## In2GaPAs2 (P3m1)
PET-OMAD-S (machine-learned potential) results
stiffness matrix element C44: 25.41 GPa

## CrFe3Si4 (R3)
PET-OMat-S (machine-learned potential) results
stiffness matrix element C44: 116.0 GPa

## Mg2TiZrO6 (R3)
rigid-ion Morse (force field) results
stiffness matrix element C44: 53.71 GPa
Hill-averaged Poisson ratio: 0.301
polycrystalline longitudinal elastic wave velocity vl: 7.715 km s⁻¹
isotropic aggregate VS: 4.114 km s⁻¹
θD from the mean sound velocity: 610.9 K

## Ca2ZrTaO6 (P4/mmm)
MACE-MPA-0 (machine-learned potential) results
stiffness matrix element C44: 39.83 GPa
Hill-averaged Poisson ratio: 0.332
polycrystalline longitudinal elastic wave velocity vl: 6.758 km s⁻¹
isotropic aggregate VS: 3.393 km s⁻¹
θD from the mean sound velocity: 474.0 K

## NaSbSeTe (R3m)
PET-MAD-S 1.6 (machine-learned potential) results
stiffness matrix element C44: 16.16 GPa
Hill-averaged Poisson ratio: 0.269
polycrystalline longitudinal elastic wave velocity vl: 3.288 km s⁻¹
isotropic aggregate VS: 1.847 km s⁻¹
θD from the mean sound velocity: 199.3 K

## Hg2SSe (R3m)
LDA results
remark: doubtful
stiffness matrix element C44: 12.87 GPa
Hill-averaged Poisson ratio: 0.388
polycrystalline longitudinal elastic wave velocity vl: 3.184 km s⁻¹
isotropic aggregate VS: 1.362 km s⁻¹
θD from the mean sound velocity: 153.8 K

## FePtNi2 (R-3m)
SevenNet-0 (machine-learned potential) results
stiffness matrix element C44: 53.24 GPa
Hill-averaged Poisson ratio: 0.372
polycrystalline longitudinal elastic wave velocity vl: 5.134 km s⁻¹
isotropic aggregate VS: 2.320 km s⁻¹
θD from the mean sound velocity: 336.1 K

## Bi3Sb5 (R3m)
MACE-MPA-0 (machine-learned potential) results
stiffness matrix element C44: 14.16 GPa
Hill-averaged Poisson ratio: 0.330
polycrystalline longitudinal elastic wave velocity vl: 2.591 km s⁻¹
isotropic aggregate VS: 1.304 km s⁻¹
θD from the mean sound velocity: 134.1 K

## MgHg3S2Se2 (P3m1)
PET-OMAD-S (machine-learned potential) results
stiffness matrix element C44: 9.53 GPa
Hill-averaged Poisson ratio: 0.393
polycrystalline longitudinal elastic wave velocity vl: 3.187 km s⁻¹
isotropic aggregate VS: 1.340 km s⁻¹
θD from the mean sound velocity: 151.6 K

## CsCl-type AlRu
PW91 results
stiffness matrix element C44: 121.7 GPa
Hill-averaged Poisson ratio: 0.281
polycrystalline longitudinal elastic wave velocity vl: 6.632 km s⁻¹
isotropic aggregate VS: 3.661 km s⁻¹
θD from the mean sound velocity: 509.2 K
expt.: Poisson's ratio 0.28 (polycrystal, experimental column of Table 8)

## ZrSi (zirconium monosilicide) (Fm-3m)
r²SCAN+rVV10 results
stiffness matrix element C44: 26.96 GPa

## PbGe3 (P6_3mc)
PET-MAD-S 1.6 (machine-learned potential) results
stiffness matrix element C44: 22.33 GPa
Hill-averaged Poisson ratio: 0.291
polycrystalline longitudinal elastic wave velocity vl: 3.653 km s⁻¹
isotropic aggregate VS: 1.984 km s⁻¹
θD from the mean sound velocity: 218.0 K

## PtS2 (platinum disulfide) (P-3m1)
MACE-MPA-0+D3(BJ) (machine-learned potential) results
remark: doubtful: it relaxed to a cell whose proportions differ from the given one's by over 8%
stiffness matrix element C44: 16.37 GPa
Hill-averaged Poisson ratio: 0.274

## Ag2TaNbO6 (R3)
MACE-MPA-0 (machine-learned potential) results
stiffness matrix element C44: 29.54 GPa
Hill-averaged Poisson ratio: 0.357
polycrystalline longitudinal elastic wave velocity vl: 4.784 km s⁻¹
isotropic aggregate VS: 2.256 km s⁻¹
θD from the mean sound velocity: 324.2 K

## CuSe (copper(II) selenide) (F-43m)
PBE+D4 results
stiffness matrix element C44: 15.13 GPa
Hill-averaged Poisson ratio: 0.443
polycrystalline longitudinal elastic wave velocity vl: 3.942 km s⁻¹
isotropic aggregate VS: 1.265 km s⁻¹
θD from the mean sound velocity: 157.2 K

## CdCu4S5 (R3m)
PET-MAD-S 1.6 (machine-learned potential) results
stiffness matrix element C44: 14.90 GPa